Calculated properties

r2SCAN run on NaCuCl2 (space group R-3m) finished: calculated band gap = 2.04 eV
HSE06+D3(BJ) run on perovskite SrTaNO2 (space group I4/mcm), +3% biaxial strain in the (100) plane finished: calculated band gap = 2.00 eV [experiment: unstrained SrTaNO2 (perovskite, I4/mcm): optical gap 2.1 eV (powder, 298 K, diffuse reflectance onset)]
r2SCAN run on ZrN (space group P63/mmc), +1.6% biaxial strain in the (0001) plane finished: calculated band gap = 0.00 eV [experiment: unstrained ZrN (NaCl type, Fm-3m): band gap 0 eV (a metal, no gap)]
HSE06@PBE run on WSeS (space group P6̄m2, hexagonal), +2.4% biaxial strain in the (0001) plane finished: calculated band gap = 0.92 eV [experiment: WSeS (P3m1): optical gap 1.9 eV (film, 1 layer, 0 K, photoluminescence)]
PBEsol run on HfSiC₂ (space group R3m, rhombohedral), +2% biaxial strain in the (0001) plane, other dimensions held finished: calculated band gap = 1.23 eV
PBE0 run on TiSiC₂ (space group P6₃mc, hexagonal) finished: calculated band gap = 2.71 eV
HSE06@PBE run on Sr₂BiNbO₆ (space group I4/m, tetragonal) finished: calculated band gap = 3.45 eV
HSE06@PBE run on SrAgSF (space group P4/nmm, tetragonal), -2.4% uniaxial strain along [001] finished: calculated band gap = 2.40 eV
GW (G0W0@PBE) run on GeSiN2O (space group Cm) finished: calculated band gap = 5.34 eV
HSE06 run on TiO2 (space group Fd-3m), at 1.5 GPa finished: calculated band gap = 4.70 eV [experiment: TiO2 (phase not stated) at ambient pressure: band gap 3.2 eV (bulk)]
PBE0@PBE run on In₂GaP₃ (space group Imm2, orthorhombic), +2.25% shear strain between [010] and [001] finished: calculated band gap = 2.22 eV
LDA run on B3 ZrC finished: calculated band gap = 0.38 eV